compound & symmetry & system & functional & result & lab value \\
\hline
zircon-type lutetium phosphate & I4$_1$/amd, #141 & - & HSE06 & orientation-averaged shear modulus G 72.7 GPa; Young's modulus of a randomly oriented polycrystal 188 GPa; Poisson's ratio of a randomly oriented polycrystal 0.295; single-crystal elastic constant C11 281 GPa; single-crystal elastic constant C12 30.5 GPa; single-crystal elastic constant C13 103 GPa & shear modulus 73.3 GPa (Hill average of elastic constants measured by Brillouin scattering), Young's modulus 192.1 GPa (Hill average of elastic constants measured by Brillouin scattering), Poisson's ratio 0.31 (Hill average of elastic constants measured by Brillouin scattering), C11 320 GPa (Brillouin scattering), C12 36 GPa (Brillouin scattering), C13 115 GPa (Brillouin scattering) \\
orthorhombic Cs$_2$ZnGe$_3$Te$_8$ & P2$_1$2$_1$2$_1$, #19 & - & AM05 & computed E$_g$ (direct) 0.52 eV & band gap 1.07 eV (orthorhombic) \\
hexagonal Hg$_3$AsS$_4$Br & P6$_3$mc, #186 & at the r2SCAN geometry & PBEsol-1/2 & computed energy band gap 2.28 eV & optical gap 2.43 eV (taken as an indirect gap, at room temperature, from a Tauc plot of absorption, on a single crystal) \\
rock-salt ytterbium telluride & - & at the r2SCAN+rVV10 geometry & RPA & K$_0$ 45 GPa & bulk modulus 46 GPa \\